Calculated properties

Ba3LaTa3O12 (R3m) by r²SCAN => energy above hull (E_hull) 42 meV per atom, energy of cohesion 6.92 eV/atom, mass per unit volume 8.08 g cm⁻³, formation energy E_f calculated with spin–orbit coupling (SOC) -3.335 eV/atom
AgTe3I (Pmna) by r²SCAN+rVV10 => average volume per atom 34 Å3/atom; vs experiment: volume 33.55 Å³/atom (diffraction)
SnV2Nb (P4/mmm) by r²SCAN => per-atom electron population of the occupied Nb(4d) states 4.4, centroid of the occupied Nb 4d PDOS (EF = 0) -2.27 eV, per-atom electron population of the occupied V(3d) states 3.9, centroid of the occupied V 3d PDOS (EF = 0) -1.85 eV, per-atom electron population of the occupied Sn(5s) states 1.4, centroid of the occupied Sn 5s PDOS (EF = 0) -8.33 eV
PuSc2MnO8 (Cmmm) by r²SCAN => electron effective mass along [001] 1.2 m0, electron effective mass me* along the a direction 1.4 m0, electron effective mass along b 3.0 m0
C17H15NO4 (P1) by r²SCAN+rVV10 => incompressibility 13 GPa
NpLiK2S4 (P2/m) by r²SCAN => net spin moment 0.0 Bohr magnetons per atom
AlCu (P6/mmm) by r²SCAN => lightness (L*) 79, a* value 4, CIE 1976 b* coordinate 3, colour coordinate C* (CIELAB) 5
ilmenite BiNaO3 (R-3) by r²SCAN => per-atom electron population of the occupied Bi(6s) states 1.0, DOS-weighted average of E − E_VBM over occupied Bi 6s states -8.06 eV, per-atom electron population of the occupied Bi(6p) states 1.1, DOS-weighted average of E − E_VBM over occupied Bi 6p states -3.17 eV, per-atom electron population of the occupied O(2p) states 5.0, DOS-weighted average of E − E_VBM over occupied O 2p states -1.26 eV
InPdScLi (F-43m) by r²SCAN => intensity reflection coefficient at 450 nm 46 %, intensity reflection coefficient at 550 nm 42 %, intensity reflection coefficient at 633 nm 52 %, intensity reflection coefficient at 650 nm 52 %
Fe2Ti4O (Fd-3m) by r²SCAN+SOC => orbital contribution to the Fe magnetic moment with spins oriented along the a axis 0.035 μB
YB (R-3m) by r²SCAN+rVV10 => lightness (L*) 71, a* value 1, CIE 1976 b* coordinate 14, colour coordinate C* (CIELAB) 14
NaCdBF6 (C2) by r²SCAN => electron effective mass me* at 16° to [101] 0.56 m0, electron effective mass me* at 15° to [10−1] 0.57 m0, electron effective mass along b 1.0 m0